With GLLB-SC, we obtain for substitutional Sb on the P site (Sb_P) (site 3 of 3) in ordered Ga0.6Al0.4P (space group C2) (substituted fraction x = 1/15) a calculated widest gap near the Fermi level of 2.531 eV and a calculated gap between filled and empty levels of 2.531 eV. With DFT (r2SCAN), we obtain for Hg substituting for Cu in ScCuSnS3 (space group P21/m) (1 in 6) a calculated widest gap near the Fermi level of 0.328 eV and a calculated gap between filled and empty levels of 0.000 eV. Calculations on K2Cu4Nb2TeSe7 (space group Cm) (widely separated impurity pair) with hybrid DFT (HSE06) yield a calculated widest gap near the Fermi level of 2.220 eV, a calculated gap between filled and empty levels of 2.220 eV and an interaction energy of the pair (negative for attraction) of -0.007 eV. With HLE16, we obtain for MgHgZn4S6 (space group P3m1) a calculated widest gap near the Fermi level of 2.237 eV and a calculated gap between filled and empty levels of 2.237 eV. Calculations on substitutional In on the Zn site (In_Zn) (site 6 of 7) in MgZn7Se2Te6 (space group Cm) (substituted fraction x = 1/14) with hybrid DFT (HSE06) yield a calculated widest gap near the Fermi level of 1.432 eV and a calculated gap between filled and empty levels of 0.000 eV. Calculations on ordered GaP0.375As0.625 (space group R3m) with hybrid DFT (HSE06) yield a calculated widest gap near the Fermi level of 1.740 eV and a calculated gap between filled and empty levels of 1.740 eV. Calculations on GaAl6P4As3 (space group R3m) with M08-SO yield a calculated widest gap near the Fermi level of 3.983 eV and a calculated gap between filled and empty levels of 3.983 eV. With vdW-DF2, we obtain for P substituting for S in Ag3VSSe3 (space group R3m) (1 in 4) a calculated widest gap near the Fermi level of 0.352 eV and a calculated gap between filled and empty levels of 0.000 eV. With CAM-B3LYP, we obtain for substitutional Se on the F site (Se_F) in Cs3SO4F (space group P-43m) (substituted fraction x = 1/4) a calculated widest gap near the Fermi level of 4.021 eV, a calculated gap between filled and empty levels of 1.876 eV and a net spin moment of the cell of 1 μB. Calculations on substitutional Ta on the Zn site (Ta_Zn) in orthorhombic ZnSiN2 (substituted fraction x = 1/8) with SCAN+rVV10 (remark: doubtful) yield a calculated widest gap near the Fermi level of 2.863 eV. In the lab, Ba2BiTaO6 (R-3) shows a band gap of 3.2 eV (film, 40 nm, optical absorption). With DSH, we obtain for rhombohedral Ba2BiTaO6 a calculated widest gap near the Fermi level of 4.303 eV and a calculated gap between filled and empty levels of 4.303 eV. Calculations on Sb substituting for P in CuPN2 (space group I-42d) (1 in 10) with hybrid DFT (HSE06) yield a calculated widest gap near the Fermi level of 2.911 eV and a calculated gap between filled and empty levels of 2.911 eV. Calculations on Ir substituting for Ru in Na4RuH6 (space group R-3c) (1 in 4) with DD-PBE0 yield a calculated widest gap near the Fermi level of 3.405 eV and a calculated gap between filled and empty levels of 0.000 eV. Calculations on Ge7SbSi16 (space group Pm) (middle dopant pair) with MS-PBEl yield a calculated widest gap near the Fermi level of 0.359 eV and a calculated gap between filled and empty levels of 0.000 eV. Measurements on La2MoO6 (I41/acd) find an optical gap of 3.65 eV (at an unstated temperature, by reflection spectroscopy, on a powder). With hybrid DFT (HSE06), we obtain for La2MoO6 (space group I41/acd) a calculated widest gap near the Fermi level of 4.009 eV and a calculated gap between filled and empty levels of 4.009 eV. Calculations on Ti substituting for Ge in ZnGeO3 (space group Pnma) (25% Ti) with HSEsol yield a calculated widest gap near the Fermi level of 4.522 eV and a calculated gap between filled and empty levels of 4.522 eV.